First-principles data

| crystal | symmetry | case | measured | theory | remark | result |
|---|---|---|---|---|---|---|
| ordered InP0.6As0.4 | I-4m2, tetragonal | - | InP0.6As0.4 (alloy, F-43m): band gap = 0.93 eV (film, 4 K, photoluminescence) | DFT-HSE06 | - | calculated VBM–CBM gap 0.94 eV |
| R-Nb2O5 | C2/m | +1.8% shear strain between [010] and [001] | unstrained Nb2O5 (amorphous): band gap = 3.4 eV | DFT-HSE06 | - | calculated VBM–CBM gap 3.72 eV |
| MnFe2Pt | R-3m, rhombohedral | - | - | DFT-HSE06 | not the ground state | mean atomic volume 14.5 A^3/atom |
| Ti5Si | Cmmm | - | - | DFT-PBEsol | doubtful: it relaxed to a cell whose proportions differ from the given one's by over 8% | minimum optical phonon frequency ω_min at the Γ point (imaginary modes negative) 140.7 cm^-1 |
| cubic HfV2 | Fd-3m, cubic | on the lattice of TaV2 | unstrained HfV2 (C15 Laves (MgCu2 type), Fd-3m): band gap = 0 eV (a metal, no gap) | DFT-HSE06 | - | calculated VBM–CBM gap 0.00 eV |
| SrNi2As2 | P-3m1, trigonal | - | - | r²SCAN+SOC | - | mean atomic volume 19.2 A^3/atom |
| InCl2I | C2/m, monoclinic | - | - | rVV10 | - | mean atomic volume 35.6 A^3/atom |
| ordered SrSe0.5Te0.5 | P4/mmm, tetragonal | - | - | DFT-r2SCAN | - | mean atomic volume 34.4 A^3/atom |